Simulation summary

crystal & symmetry & case & functional & remark & result & observed \\
\hline
InGa2Al3Sb2P4 & P1, #1 & - & LDA & doubtful: it includes the strain energy of another functional's geometry & ΔE_f -0.31 eV per atom & - \\
Ru2IrCo3 & Amm2, #38 & point defect In(Ru) (site 1 of 2), 1 in 12 & r2SCAN+rVV10 & - & average DOS within approximately ±0.4 eV of the Fermi level 1.118 states/eV per atom; electron spin polarization in an energy window around E_F 0.15 %; total spin magnetic moment of the cell 34.47 μ_B; largest single-site spin moment (m_max) 1.889 μ_B & - \\
MgCd2S3 & P3m1 & Bi substituting for S (site 1 of 6), 1 in 18 & GGA-PBEsol & - & total spin magnetic moment of the cell 1 μ_B; largest single-site spin moment (m_max) 0.329 μ_B & - \\
Co2PtNi4 & Imm2, #44 & (010)-oriented surface, 7.0 Å film & GGA-PBEsol & - & magnetic moment 0.99 μB/atom & - \\
Ti2IrPtCu2Al2 & P-4m2, #115 & neutral point defect V(Pt), 32-atom cell, from the pure elements & LDA & doubtful: it includes the strain energy of another functional's geometry & formation enthalpy 3.61 eV & - \\
La2FeZnO6 & R-3, #148 & point defect Ti(La), 1 in 8 & r2SCAN+rVV10 & doubtful: it includes the strain energy of another functional's geometry & substitution energy 1.85 eV & - \\
YbNi4As2 & P42/mnm & (001) surface, 5.5 Å film & r²SCAN & - & work function 4.04 eV & - \\
Sr2MnPt3Si4 & C222, #21 & - & r²SCAN & - & unit-cell parameter a 6.020 angstrom; b 6.044 angstrom; c-axis lattice parameter 10.14 angstrom & - \\
Sc5AsTe5 & C2/m & (100) surface, 6.0 Å film & LDA & - & average DOS within approximately ±0.2 eV of the Fermi level 0.769 states/eV per atom & - \\
OsO2Cl2 & Fmmm & - & rev-vdW-DF2 & doubtful: it relaxed to a cell whose proportions differ from the given one's by over 8% & average volume per atom 19.1 A^3/atom & - \\
RbBa2TaO5 & Immm, #71 & (100)-oriented surface, 4.0 Å film & HSE06 & - & average nearest-neighbour interatomic distance 2.177 angstrom; vertical distance between the film's topmost and bottommost nuclei 4.955 angstrom; shortest interatomic distance d_min 1.801 angstrom & - \\
TiVInC & P63mc, #186 & (11-20)-oriented surface, 7.6 Å film & r2SCAN+rVV10 & - & E_surf 2.51 J/m^2 & - \\
Gd4PdGa12 & Im-3m, #229 & point defect Sn(Ga) (9-fold site), 1 in 24 & r²SCAN & - & average DOS within approximately ±0.4 eV of the Fermi level 0.283 states/eV per atom; largest single-site spin moment (m_max) 6.806 μ_B & - \\
Ag4TeSe2S3 & C2/m & - & WC & - & spectral reflectance at 589 nm 56.21 %; n(589 nm) 2.644; extinction coefficient at 589 nm 3.297; n(193 nm) 1.207; extinction coefficient at 193 nm 1.651 & - \\
zinc-blende ZnS & F-43m & Rh substituting for Zn, 3.7% Rh & HSE06 & - & unit-cell parameter a 5.430 angstrom; average of the 4 shortest interatomic distances from the doping site 2.390 angstrom; per-atom volume change ΔV/V_0 0.276 % & - \\
powellite (CaMoO4) & - & - & r2SCANh & - & theoretical widest gap in the density of states around E_F 4.729 eV; theoretical energy gap between occupied and unoccupied states 4.729 eV & band gap 4.5 eV (tetragonal scheelite, single crystal, optical absorption) \\